| crystal | symmetry | system | functional | remark | volume [Å³ per atom] | experimental value |
|---|---|---|---|---|---|---|
| SnPb3F4Br4 | Cm | -1.6% uniaxial strain along [010] | r2SCAN+rVV10 | doubtful: the cells may differ in a second way, such as a distortion that only some of them made, so their differences needn't come from the stated change | 25.9 | - |
| ScV3B8 | P6/mmm | - | TM | - | 8.2 | - |
| D022 AlNi3 | - | - | PBEsol | - | 10.9 | - |
| ZnHgSeTe | No. 160 | - | HSE06 | - | 29.2 | - |
| NiCN2 | No. 166 | under biaxial strain of -4.5% in the (0001) plane | PBEsol0 | - | 9.0 | unstrained NiCN2 (P63/mmc): volume 9.98 Å³/atom (293 K, diffraction) |
| Zn3CdMg2Se6 | No. 156 | - | LDA | - | 19.1 | - |
| Al3Au2IrTi2Hf | No. 38 | - | optB88-vdW | - | 17.1 | - |
| alpha-quartz GeO2 | - | - | PBEsol | - | 13.6 | volume 13.53 Å³/atom (diffraction) |